Calculated properties

Al5As5InSb (space group Pm) by PBEsol => mean atomic volume 24.7 Å³ per atom
Ca3Ge2O8Pb (space group C2) by PBEsol0 => mean atomic volume 14.1 Å³ per atom
ZrTi2N3 (space group P-62c) by PBEsol => mean atomic volume 11.4 Å³ per atom
HfMgPdPt (space group F-43m) by PBEsol => mean atomic volume 16.7 Å³ per atom
As3Be2PPbSn (space group P1) by r2SCAN => mean atomic volume 22.2 Å³ per atom
RuP3 (space group P-1) by PBEsol => mean atomic volume 15.0 Å³ per atom
O3TiZn (space group Cmc2_1) by r2SCAN+rVV10 => mean atomic volume 10.4 Å³ per atom
GaLaNi2 (space group R-3m) by r2SCAN => mean atomic volume 18.2 Å³ per atom
GaSe (space group Cm) by r2SCAN+D3(BJ) => mean atomic volume 24.5 Å³ per atom; vs measured: GaSe (P63/mmc): volume 24.13 Å³/atom (diffraction)
Al3B3N3P2Sb (space group P31m) by MACE-MPA-0 (machine-learned potential) => mean atomic volume 12.7 Å³ per atom
CoCrO4 (space group Cmcm) by r2SCAN => mean atomic volume 11.7 Å³ per atom; vs measured: volume 11.92 Å³/atom (diffraction)
AgMg2Y (space group Imm2) by OFR2 => mean atomic volume 21.6 Å³ per atom
Ga2Te5 (space group C2/m) by PET-OMAD-S+D3(BJ) (machine-learned potential) => mean atomic volume 28.1 Å³ per atom
PtY3 (space group Pnma) by MACE-MPA-0 (machine-learned potential) => mean atomic volume 28.0 Å³ per atom
Cu5Rh4 (space group I4/mmm) by PBEsol => mean atomic volume 12.5 Å³ per atom
Co4Hf3Ni4Zn4Zr (space group P-43m) by r2SCAN => mean atomic volume 13.4 Å³ per atom